[PBE0@PBE] alpha-ZrNCl (Pmmn): calculated smallest direct gap = 3.789 eV [measured: ZrNCl (R-3m): smallest direct gap = 3.4 eV (at an unstated temperature, by optical absorption)]
[LDA] SnSiTe2F2 (Pmn21): cell volume per atom = 25.0 A^3/atom
[LDA] TaReS4 (P-6m2): ΔEf = -0.96 eV/atom
[PBEsol] TiWTe8 (P422), -1.2% biaxial strain in the (001) plane: cell volume per atom = 27.4 A^3/atom
[PBEsol] HfZr3N4 (P-6m2), -2.25% biaxial strain in the (0001) plane: cell volume per atom = 11.3 A^3/atom
[PBEsol] La2Si2O7 (P21/m): direction-averaged hole mass mh (harmonic mean) = 1.849 m₀
[SevenNet-l3i5 (machine-learned potential)] ordered Zr0.5Ti0.5O2 (I-4m2), [110] axis strained uniaxially by -0.5%: strain energy Es = 0.122 meV per atom, uniaxial stress (tension positive) = -0.579 GPa
[r2SCAN] ordered In0.8Ga0.2Sb0.2As0.8 (I4mm): calculated band gap = 0.00 eV
[PBEsol] GeSb2S2Te2 (I-4m2): ΔEf = -0.03 eV/atom
[revPBE] MnWB2 (Amm2) (remark: doubtful: it includes the strain energy of another functional's geometry): ΔEf = -0.45 eV/atom
[PBEsol] Y5Ga2N7 (R3m), fixed In5Ga2N7 cell: electron band mass = 0.24 m₀
[PBE+D3] ordered Hg0.5Zn0.5Se (P3m1), +2% equibiaxial strain in (0001), other strain components zero: calculated band gap = 0.00 eV
[PBE] Zr5CoSb9 (P4/n): maximum local spin moment = 0.000 Bohr magnetons
[PBE] MgO (Fm-3m), at p = 4.5 GPa: electron band mass = 0.35 m₀
[GFN1-xTB (tight binding)] CoNi2Si6 (Immm), +2.25% equibiaxial strain in (001), other strain components zero: strain energy Es = 10.92 meV per atom, direction-averaged in-plane stress σip (positive for tension) = 4.812 GPa
[PBEsol0] Li2FeO3 (Cmc21), biaxial ε∥ = +1%, (100) plane: magnetization M = 0.00 Bohr magnetons per atom
[PBE] GeSi3C3Sn (Pm), at p = 10 GPa: electronic density of states near the Fermi level (within about 0.2 eV) = 0.110 states/eV per atom
[mBJ] MgGeSn2O6 (R3): direction-averaged hole mass mh (harmonic mean) = 2.165 m₀
[PBE] CaAgCoAs2 (I-4m2), -1.5% biaxial strain in the (001) plane: lattice parameter a = 4.121 Å, unit-cell edge length c = 11.23 Å, theoretical density = 6.210 g/cm^3, ⟨dNN⟩ = 2.672 Å, smallest first-neighbour distance of cobalt = 2.540 Å, longest Co–neighbour distance in the first coordination sphere = 2.540 Å
[Tersoff (force field)] Ge15Si (Pm), -1.5% uniaxial strain along [010]: cell volume per atom = 22.2 A^3/atom
[r2SCAN] ThRh (Cmcm): vt (polycrystal) = 1.357 km/s, Debye characteristic temperature from elastic data = 160.6 K
[PBE+D3(BJ)] LaAgSeTe (R3m), at p = 4 GPa (remark: doubtful: the cells may differ in a second way, such as a distortion that only some of them made, so their differences needn't come from the stated change): volume change = -8.920 %
[WC] Mg3Pb3S4Se2 (Cm): ΔEf = -1.04 eV/atom
[HSE06] Na2SeO4 (Fddd), [001] axis strained uniaxially by +1.6%: calculated smallest direct gap = 5.307 eV